Simulation summary

strontium copper nickel arsenide Sr2Cu3NiAs4 in P-4m2, neutral vacant As site (VAs) (site 2 of 3), 30-atom cell by HSEsol -> electronic density of states near the Fermi level (within about 0.4 eV) 0.355 states/eV per atom
V6GeSb in Pm-3, neutral N interstitial defect (N_i), 32-atom cell by r²SCAN -> electronic density of states near the Fermi level (within about 0.4 eV) 0.828 states/eV per atom
calcium yttrium selenide CaY2Se4 in Imma by DD-r2SCANH -> computed maximum gap around the Fermi energy 2.461 eV, computed E_LUMO − E_HOMO 2.461 eV
titanium chromium nitride Ti5CrN6 in C2/m, (010) face, 13.3 Å film by GGA-PBEsol (remark: not the ground state) -> mean nearest-neighbour distance 2.040 Å, z_max − z_min of the slab's atomic positions 11.82 Å, shortest interatomic distance d_min 1.970 Å
ordered Hf0.5Ti0.5Nb3 in Cmmm by HSE -> electronic density of states near the Fermi level (within about 0.4 eV) 1.256 states/eV per atom
t-lanthanum orthoniobate by HSE -> computed energy band gap 5.9 eV; vs lab value: LaNbO4 (monoclinic fergusonite, C2/c): band gap = 4.35 eV (powder, UV-vis diffuse reflectance)
YScAgZn intermetallic in F-43m, (110) face, 7.3 Å film by PET-OMAD-S (machine-learned potential) -> surface energy γ 1.1 J/m^2
LaYNi4Ga2 intermetallic in P-6m2, substitutional Zn on the Ni site (ZnNi) (next to 3 Ga, 1 La, 3 Ni and 3 Y), 1 in 16 by HSE -> electronic density of states near the Fermi level (within about 0.4 eV) 0.454 states/eV per atom